Computed values

formula, symmetry, system, functional, result, expt.
InN₈ScY₆, "P2/m, #10", -, WC, calculated E_g (direct) 0.459 eV, -
Cd5ZnTe6, P3m1, +2.25% biaxial strain in the (11-20) plane, bond-order (force field), energy relative to the unstrained structure 6.888 meV/atom; average in-plane stress (σ_xx + σ_yy)/2 (tensile > 0) 1.478 GPa, -
cubic F₂Hg, -, -, PW91, wavenumber of the lowest-lying optical phonon at the Brillouin zone centre (negative if imaginary) 175.4 cm^-1, -
Cl₆KTeTl, "P4₂/mmc, #131", -, DFT-LDA, E − E(F4̄3m ordering) 0.390 meV/atom, -
Ca₄O₆Pd, "R3̄c, #167", -1.2% biaxial strain in the (0001) plane, AM05, calculated band gap 1.8 eV, -
ordered Hf₀.₅Zr₀.₅O₂, "Pban, #50", +1% biaxial strain in the (100) plane, PET-OMAD-S (machine-learned potential), energy relative to the unstrained structure 2.697 meV/atom; average in-plane stress (σ_xx + σ_yy)/2 (tensile > 0) 3.842 GPa, -
rock-salt VN, Fm-3m, -, DFT (PBE), elastic modulus C44 129.9 GPa; isotropic Poisson ratio (VRH) 0.281; polycrystalline longitudinal elastic wave velocity v_l 9.308 km/s; isotropic aggregate V_S 5.138 km/s; Θ_D (elastic) 828.3 K, "Debye temperature = 420 K (B1, calorimetric, computed per mole of metal atoms, not per mole of all atoms, low-temperature specific heat); VN (Fm-3m): C44 = 133 GPa (film, line-focus acoustic microscopy), Poisson's ratio = 0.256 (film, VRH average of measured elastic constants)"
AlAs₂Ga₅P₄, "P3m1, #156", -, r2SCAN meta-GGA, calculated E_g (direct) 1.229 eV, -